First-principles data

SrScAg2Ga2 (P-3m1), ε_[0001] = +0.75%, uniaxial by DFT-r2SCAN => lattice constant a 4.540 Å, lattice constant c 7.492 Å, density 6.057 g/cm³, mean distance to the nearest neighbour 2.827 Å, shortest distance from Sr to its first shell of neighbours 3.500 Å, longest distance from Sr to its first shell of neighbours 3.746 Å
calcium fluosilicate (R-3), ε_[0001] = -1%, uniaxial by DFT-HSE06 (remark: doubtful: the pseudopotential, basis or grid may have caused an error) => lattice constant a 5.540 Å, density 2.520 g/cm³ [measured: unstrained CaSiF6 (R-3): a = 5.35, c = 13.583 Å (laboratory powder X-ray diffraction); unstrained CaSiF6 (phase not stated): density = 2.66 g/cm³ (291 K)]
SrAg2SnS3Se (P1) by DFT-HSE06 => lattice constant a 6.375 Å, lattice constant b 6.416 Å, lattice constant c 6.405 Å, density 4.926 g/cm³, mean distance to the nearest neighbour 2.526 Å, shortest distance from Sr to its first shell of neighbours 3.161 Å
HfSn4Se10 (P-3m1) by r2SCAN+D3(BJ) => lattice constant a 3.809 Å, lattice constant c 31.14 Å, density 6.126 g/cm³, mean distance to the nearest neighbour 2.701 Å, shortest distance from Hf to its first shell of neighbours 2.677 Å, longest distance from Hf to its first shell of neighbours 2.677 Å
AuIF6 (Immm) by DFT-PBEsol => lattice constant a 6.179 Å, lattice constant b 6.200 Å, lattice constant c 8.805 Å, density 4.311 g/cm³, shortest distance from Au to another atom 2.356 Å
Hf4InC2Sb (P-6m2) by DFT-r2SCAN => lattice constant a 3.354 Å, lattice constant c 14.29 Å, density 11.63 g/cm³, mean distance to the nearest neighbour 2.474 Å
inverse spinel dimagnesium titanate (Imma), +3% isotropic strain within the (010) plane by DFT-PBEsol => lattice constant a 6.108 Å, lattice constant b 5.869 Å, lattice constant c 8.727 Å, density 3.407 g/cm³, mean distance to the nearest neighbour 1.987 Å, shortest distance from Mg to its first shell of neighbours 1.977 Å [measured: unstrained Mg2TiO4 (Fd-3m): density = 3.52 g/cm³ (293 K)]
AgInSn (R3m) by DFT-r2SCAN => lattice constant a 3.333 Å, lattice constant c 21.77 Å, density 8.118 g/cm³, mean distance to the nearest neighbour 2.968 Å
ZrRhCuIn (F-43m) by DFT-r2SCAN => lattice constant a 6.455 Å, density 9.200 g/cm³, mean distance to the nearest neighbour 2.795 Å
LaOsAl4 (Pmma), -1.2% biaxial strain in the (010) plane by DFT-r2SCAN => lattice constant a 7.720 Å, lattice constant b 4.228 Å, lattice constant c 7.014 Å, density 6.341 g/cm³, mean distance to the nearest neighbour 2.615 Å, shortest distance from Os to its first shell of neighbours 2.376 Å
Sn2Sb3O10 (C2/m) by DFT-r2SCAN (remark: doubtful) => lattice constant a 5.457 Å, lattice constant b 14.50 Å
C7H10O5 (P1) by r2SCAN+rVV10 (remark: doubtful) => lattice constant a 5.028 Å, lattice constant c 7.272 Å
Cs6BiSbTe6 (R3m) by DFT-r2SCAN => lattice constant a 12.32 Å, lattice constant c 15.72 Å, density 4.567 g/cm³, mean distance to the nearest neighbour 3.257 Å
Pt2BiSbAs2 (P21) by DFT-r2SCAN => lattice constant a 6.327 Å, lattice constant b 6.327 Å, lattice constant c 6.327 Å, density 11.42 g/cm³, mean distance to the nearest neighbour 2.582 Å, β of the conventional cell 91.20 °
CoAuCu4Sn6 (P-3m1), at 10 GPa by DFT-r2SCAN => lattice constant a 4.000 Å, lattice constant c 15.05 Å, density 9.732 g/cm³, mean distance to the nearest neighbour 2.529 Å, shortest distance from Cu to its first shell of neighbours 2.423 Å, longest distance from Cu to its first shell of neighbours 2.655 Å
Sr3CaAg8 (C2) by DFT-r2SCAN => lattice constant a 8.982 Å, lattice constant b 8.212 Å, lattice constant c 9.002 Å, density 6.469 g/cm³, mean distance to the nearest neighbour 2.943 Å, β of the conventional cell 115.7 °
Mo10Si6C (P-31m) by DFT-r2SCAN => lattice constant a 7.313 Å, lattice constant c 5.053 Å, density 8.089 g/cm³, mean distance to the nearest neighbour 2.378 Å
ordered Sn0.5Si0.5O2 (F-43m) by DFT-HSE06 => lattice constant a 8.095 Å, density 2.639 g/cm³, mean distance to the nearest neighbour 1.656 Å
Ti5W3CN3 (Imm2), under 8 GPa by DFT-r2SCAN => lattice constant a 6.018 Å, lattice constant b 6.917 Å, lattice constant c 6.949 Å, density 9.701 g/cm³, mean distance to the nearest neighbour 2.013 Å, shortest distance from N to its first shell of neighbours 1.987 Å
ZrHfSnSe6 (P3m1) by r2SCAN+rVV10 => lattice constant a 3.791 Å, lattice constant c 18.66 Å, density 6.164 g/cm³, mean distance to the nearest neighbour 2.691 Å
Zr3Fe2Au (P4/mmm) by DFT-PBEsol => lattice constant a 3.093 Å, lattice constant c 10.41 Å, density 9.711 g/cm³, mean distance to the nearest neighbour 2.748 Å
ordered Mg0.25Zn0.75Se0.25Te0.75 (Amm2) by DFT-HSE06 => lattice constant a 4.320 Å, lattice constant b 8.650 Å, lattice constant c 12.25 Å, density 4.950 g/cm³, mean distance to the nearest neighbour 2.610 Å
VCr7 (I4/mmm), under 6 GPa by DFT-r2SCAN => lattice constant a 3.993 Å, lattice constant c 11.32 Å, density 7.638 g/cm³, mean distance to the nearest neighbour 2.441 Å, shortest distance from V to its first shell of neighbours 2.455 Å, longest distance from V to its first shell of neighbours 2.455 Å
CaMn2NP (Cmcm) by DFT-PBEsol => lattice constant a 3.565 Å, lattice constant b 10.30 Å, lattice constant c 6.744 Å, density 5.229 g/cm³, mean distance to the nearest neighbour 2.019 Å
C16H10ZnN4S4 (C2) by r2SCAN+D3(BJ) => lattice constant a 22.61 Å, lattice constant b 4.948 Å, lattice constant c 7.933 Å, density 1.793 g/cm³, mean distance to the nearest neighbour 1.254 Å, β of the conventional cell 109.4 °
YNiCuZn (R3m) by DFT-r2SCAN => lattice constant a 4.160 Å, lattice constant c 13.52 Å, density 6.798 g/cm³, mean distance to the nearest neighbour 2.520 Å, shortest distance from Ni to its first shell of neighbours 2.431 Å, longest distance from Ni to its first shell of neighbours 2.981 Å
MnPd4 (P-1), ε_[010] = +1%, uniaxial by DFT-r2SCAN => lattice constant a 3.926 Å, lattice constant b 4.824 Å, lattice constant c 4.766 Å, density 10.64 g/cm³, mean distance to the nearest neighbour 2.752 Å, shortest distance from Pd to its first shell of neighbours 2.749 Å
PbCdSSe (P2/m) by DFT-r2SCAN => lattice constant a 7.152 Å, lattice constant b 4.131 Å, lattice constant c 7.154 Å, density 7.174 g/cm³, mean distance to the nearest neighbour 2.900 Å, β of the conventional cell 109.4 °
Ti5Ga2N3 (R-3m) by DFT-r2SCAN => lattice constant a 3.001 Å, lattice constant c 47.12 Å, density 5.705 g/cm³, mean distance to the nearest neighbour 2.220 Å, shortest distance from Ga to its first shell of neighbours 2.763 Å, longest distance from Ga to its first shell of neighbours 3.001 Å
elemental sulfur (Cmcm), under 6 GPa by HSE06+D3 => lattice constant a 8.847 Å, lattice constant b 4.747 Å, lattice constant c 3.697 Å, density 2.743 g/cm³, mean distance to the nearest neighbour 1.851 Å, shortest distance from S to its first shell of neighbours 1.851 Å [measured: S (rhombic α, Fddd) at ambient pressure: density = 2.07 g/cm³ (293 K)]
Y2Ni6AlTl3 (C2/m), +2% isotropic strain within the (100) plane by DFT-r2SCAN => lattice constant a 10.09 Å, lattice constant b 8.529 Å, lattice constant c 5.748 Å, density 9.357 g/cm³, mean distance to the nearest neighbour 2.542 Å, shortest distance from Tl to its first shell of neighbours 2.556 Å
Ba2La2O5 (P21/c), +1.5% isotropic strain within the (001) plane by DFT-r2SCAN => lattice constant a 7.399 Å, lattice constant b 7.263 Å, lattice constant c 7.035 Å, density 6.330 g/cm³, mean distance to the nearest neighbour 2.418 Å, shortest distance from La to its first shell of neighbours 2.261 Å